Computed values

With PBE+D3(BJ), we obtain for a 2D form of monoclinic Nb3MoS8 [#8] (1-layer-thick film) a density of states within about 0.2 eV of the Fermi level of 0.509 states/eV per atom.
With GGA-PBE, we obtain for tetragonal Zr2Au [#139] (remark: doubtful) a density of states within about 0.2 eV of the Fermi level of 0.533 states/eV per atom.
With GGA-PBE, we obtain for T′-La2CuO4 [I4/mmm] (remark: doubtful) a density of states within about 0.2 eV of the Fermi level of 0.120 states/eV per atom.
With rev-vdW-DF2, we obtain for a 2D form of tetragonal MnFeTe2 [#115] (number of layers: 2) a density of states within about 0.2 eV of the Fermi level of 0.555 states/eV per atom, a spin polarisation near the Fermi level of 37.98 % and a largest spin moment on one atom of 2.181 μB.
Calculations on α-zirconium(10-11) [#194] (thickness t = 12.1 Å) with LDA yield a density of states within about 0.2 eV of the Fermi level of 1.369 states/eV per atom.
Calculations on orthorhombic Al2Cu(010) [#63] (thickness t = 11.7 Å) with PBE+D3 (remark: doubtful) yield a density of states within about 0.2 eV of the Fermi level of 0.382 states/eV per atom.
With r²SCAN, we obtain for orthorhombic HfPtSi2 [#31] a density of states within about 0.2 eV of the Fermi level of 0.269 states/eV per atom.
Calculations on orthorhombic Ti2Al2CN [#44] with GGA-PBE yield a density of states within about 0.2 eV of the Fermi level of 0.466 states/eV per atom.
With LDA, we obtain for a (001) film of NbB (about 8 Å thick, with Ta for the outermost Nb) a density of states within about 0.2 eV of the Fermi level of 0.252 states/eV per atom.
With WC, we obtain for the (11-20) surface of AgIn [P-6m2] (4.9 Å film) a density of states within about 0.2 eV of the Fermi level of 0.593 states/eV per atom.
With LDA (VWN), we obtain for monoclinic NiCu4 [#12] a density of states within about 0.2 eV of the Fermi level of 0.433 states/eV per atom.
Calculations on a (100) film of NiGe (about 8 Å thick) with GGA-PBE yield a density of states within about 0.2 eV of the Fermi level of 0.554 states/eV per atom.
With optB88-vdW, we obtain for bcc niobium a density of states within about 0.2 eV of the Fermi level of 1.517 states/eV per atom and a mean Fermi velocity of 5.615 10⁵ m/s.
With r²SCAN, we obtain for the (110) surface of Ru2ZnGe [P4/mmm] (6.3 Å film) a density of states within about 0.2 eV of the Fermi level of 1.134 states/eV per atom.
Calculations on LiAg2Cd [Fm-3m] with revPBE+D3(BJ) yield a density of states within about 0.2 eV of the Fermi level of 0.311 states/eV per atom and a mean Fermi velocity of 11.53 10⁵ m/s.
Calculations on the (110) surface of gamma-TiAl [P4/mmm] (4.0 Å film) with GGA-PBEsol yield a density of states within about 0.2 eV of the Fermi level of 2.178 states/eV per atom.
Calculations on rhombohedral TaRu(11-20) [#166] (thickness t = 8.7 Å) with GGA-PBE yield a density of states within about 0.2 eV of the Fermi level of 1.074 states/eV per atom.
Calculations on cubic Li2PdAl(110) [#216] (thickness t = 6.5 Å) with GGA-PBE (remark: doubtful) yield a density of states within about 0.2 eV of the Fermi level of 0.516 states/eV per atom.
Calculations on trigonal Y3Si2I [#164] with GGA-PBEsol yield a density of states within about 0.2 eV of the Fermi level of 0.332 states/eV per atom, a shear modulus (Hill average) of 26.42 GPa, a Young's modulus (Hill average) of 67.35 GPa, an elastic constant C11 of 83.81 GPa, an elastic constant C12 of 39.61 GPa and an elastic constant C13 of 31.61 GPa.
With rev-vdW-DF2, we obtain for rhombohedral HfTaC2(10-10) [#166] (thickness t = 5.5 Å) a density of states within about 0.2 eV of the Fermi level of 0.570 states/eV per atom.
With r²SCAN, we obtain for rhombohedral Al2NP(11-20) [#166] (thickness t = 6.3 Å) (remark: doubtful) a density of states within about 0.2 eV of the Fermi level of 0.129 states/eV per atom.
With LDA, we obtain for tetragonal titanium diantimonide (TiSb2) [#140] (remark: doubtful) a density of states within about 0.2 eV of the Fermi level of 0.272 states/eV per atom.
Measurements on Co (cubic close-packed (fcc), nanocrystalline, Fm-3m) find an ordered moment of 1.8 μB (film, 21.6 nm, for Co, 300 K, SQUID magnetometry). With PW91, we obtain for β-cobalt a density of states within about 0.2 eV of the Fermi level of 1.128 states/eV per atom, a mean Fermi velocity of 3.788 10⁵ m/s, a spin polarisation near the Fermi level of -73.33 % and a largest spin moment on one atom of 1.656 μB.
Calculations on a film, in (110) orientation, of CoFe (thickness ~10 Å, Mo replacing the outermost Fe atoms) with GGA-PBEsol yield a density of states within about 0.2 eV of the Fermi level of 1.150 states/eV per atom, a spin polarisation near the Fermi level of -18.91 % and a largest spin moment on one atom of 2.711 μB.
With revPBE, we obtain for the (001) surface of rock-salt YBi [Fm-3m] (12.7 Å film) a density of states within about 0.2 eV of the Fermi level of 0.142 states/eV per atom.
With GGA-PBE, we obtain for orthorhombic ZrTiSi2 [#31] a density of states within about 0.2 eV of the Fermi level of 0.306 states/eV per atom.
Calculations on monoclinic PdAu [#10] with GGA-PBEsol (remark: doubtful) yield a density of states within about 0.2 eV of the Fermi level of 0.707 states/eV per atom.
Calculations on orthorhombic TiPdSi2(010) [#26] (thickness t = 14.3 Å) with optB88-vdW yield a density of states within about 0.2 eV of the Fermi level of 0.583 states/eV per atom.
Calculations on monoclinic NiCu6(100) [#12] (thickness t = 8.3 Å) with r²SCAN yield a density of states within about 0.2 eV of the Fermi level of 0.403 states/eV per atom.
Calculations on cubic AgCd(110) [#221] (thickness t = 11.7 Å) with WC yield a density of states within about 0.2 eV of the Fermi level of 0.372 states/eV per atom.
With GGA-PBEsol, we obtain for the (110) surface of FeNiB2 [Amm2] (6.2 Å film) a density of states within about 0.2 eV of the Fermi level of 0.536 states/eV per atom, a spin polarisation near the Fermi level of -7.89 % and a largest spin moment on one atom of 0.876 μB.
Calculations on the (110) surface plane of tetrataenite (NiFe) (thickness t = 5.2 Å) with GGA-PBEsol yield a density of states within about 0.2 eV of the Fermi level of 1.036 states/eV per atom and a largest spin moment on one atom of 2.940 μB.